Computed values

Within CHGNet 0.3.0 (machine-learned potential), TiVO4 (I-4m2) is found to have a volume of 11.7 Å³ per atom.
YTi2N3 (I4/mmm) was studied in PET-OMAD-S (machine-learned potential), where its volume equals 11.0 Å³ per atom.
Within DFT-r2SCAN, TiP-type HfAs ((0001) in-plane biaxial strain of +3%) is found to have a volume of 20.3 Å³ per atom.
Within DFT-r2SCAN, LiNbO3-type LiTaO3 (-1% [1-100] uniaxial strain) is found to have a volume of 10.5 Å³ per atom. Measurements on unstrained LiTaO3 (R3c) find a volume of 10.57 Å³/atom (293 K, diffraction).
Within DFT-HSE06, Fr9Bi2Sb (#71) ((010) in-plane biaxial strain of -2.25%) is found to have a volume of 54.4 Å³ per atom.
PdSiS2Se (#12) was studied in r2SCAN+rVV10, where its volume equals 21.7 Å³ per atom.
ZrTiO4 (Pmmm) (+1.2% uniaxial strain along [010]) was studied in rigid-ion Morse (force field), where its volume equals 11.8 Å³ per atom.
YTaGe (#129) was studied in DFT-r2SCAN, where its volume equals 21.1 Å³ per atom.
CI3F3Si (C2/m) (at 3 GPa) was studied in rVV10, where its volume equals 23.4 Å³ per atom.
Within DFT-PBEsol, ScGe3S6H3 (#160) is found to have a volume of 22.1 Å³ per atom.
FeH3 (#221) was studied in rSCAN, where its volume equals 4.4 Å³ per atom.
Within DFT-r2SCAN, Pb3GeS4 (#31) is found to have a volume of 25.9 Å³ per atom.